Simulation summary

DFT (r2SCAN) gives trigonal Hg2SeTe (P3m1, No. 156) a ΔE_f of -0.21 eV atom⁻¹.

PET-MAD-S 1.6 (machine-learned potential) predicts that orthorhombic NbW2Ta (Pmmm, No. 47) has a ΔE_f of -0.05 eV atom⁻¹.

DFT (r2SCAN) gives orthorhombic BiSn2ScO6 (Amm2, No. 38) a ΔE_f of -1.71 eV atom⁻¹.

PBE+D3(BJ) predicts that rhombohedral Zn2AsBr (R3m, No. 160) has a ΔE_f of -0.35 eV atom⁻¹.

SCAN gives clausthalite (lead(II) selenide) a ΔE_f of -0.57 eV atom⁻¹. Experiment gives it a formation enthalpy of -24.6 kcal/mol (298 K).

DFT-PBE predicts that tetragonal TiHfS4 (I-4m2, No. 119) has a ΔE_f of -1.27 eV atom⁻¹.

DFT (LDA) predicts that cubic TiK4Se4 (P-43m, No. 215) has a ΔE_f of -1.21 eV atom⁻¹.

DFT (r2SCAN) predicts that 15R-ZnS (R3m) (remark: doubtful: it includes the strain energy of another functional's geometry) has a ΔE_f of -0.98 eV atom⁻¹. When ZnS (phase not stated) is measured, the formation enthalpy is -205.6 kJ/mol, or -1.065 eV/atom (298 K).

SevenNet-l3i5 (machine-learned potential) predicts that trigonal HfTiCrN3 (P3m1, No. 156) has a ΔE_f of -1.27 eV atom⁻¹.

DFT (LDA) predicts that cubic Li6NBr3 (Fm-3m, No. 225) has a ΔE_f of -1.28 eV atom⁻¹.

DFT (r2SCAN) gives orthorhombic Ir2Ca2O5 (Pbam, No. 55) a ΔE_f of -1.75 eV atom⁻¹.

SevenNet-l3i5 (machine-learned potential) predicts that TiMn2 (P63/mmc) has a ΔE_f of -0.35 eV atom⁻¹. As measured, it has a formation enthalpy of -87 kJ/mol (give or take 0.023, at 298 K, by drop calorimetry).